LaSnO₂Br (I4mm) | revTPSS | m_h* (harmonic average over directions): 1.215 m0
alpha-Li₃N | AM05 (remark: doubtful) | total (electronic + ionic) dielectric constant: 11.1; vs expt.: static permittivity = 10.5 (in the basal plane, infrared reflectivity)
Ga₄B₃P₇ (Imm2) | PET-MAD-S 1.6 (machine-learned potential) (remark: without LO-TO splitting) | highest phonon wavenumber at q = 0 (without LO–TO splitting): 678 cm⁻¹
CsSrCaO₆Cl (R3) | r2SCAN-L (remark: doubtful) | m_h* (harmonic average over directions): 5.081 m0
ordered GaTe₀.₅Se₀.₅ (P6₃mc), (0001) in-plane biaxial strain of -0.8% | r2SCAN+D3(BJ) (remark: without LO-TO splitting) | highest phonon wavenumber at q = 0 (without LO–TO splitting): 303 cm⁻¹
ordered CuAl₀.₅In₀.₅O₂ (R3̄m) | PBEsol (remark: without LO-TO splitting) | highest phonon wavenumber at q = 0 (without LO–TO splitting): 767 cm⁻¹
VMoPt₄ (Pmmm) | PBEsol | volume: 14.5 A^3/atom
La₂PbZrO₆ (R3) | r²SCAN (remark: doubtful) | m_h* (harmonic average over directions): 2.959 m0
YAuZn₂Ge (I4mm) | PET-OMat-S (machine-learned potential) | elastic modulus C44: 37.55 GPa | Poisson's ratio ν_H in the Hill approximation: 0.307 | polycrystalline longitudinal elastic wave velocity v_l: 4.002 km/s | transverse elastic wave velocity in the polycrystal: 2.113 km/s | Debye temperature (elastic): 262.6 K
CrB-type YSi, [001], [010] shear strain component = +1.5% | PBEsol | electronic density of states near the Fermi level (within about 0.2 eV): 0.531 states/eV per atom | average Fermi velocity: 4.277 10⁵ m/s | elastic strain energy: 0.781 meV/atom | shear stress σ_s: 0.770 GPa
CuC₂N₃ (Cmcm), [001], [100] shear strain component = +1.2% | r2SCAN+D3(BJ) | electron band mass: 0.37 m0
Ca₂SbI (P3m1) | LDA | formation energy from the elements: -1.45 eV per atom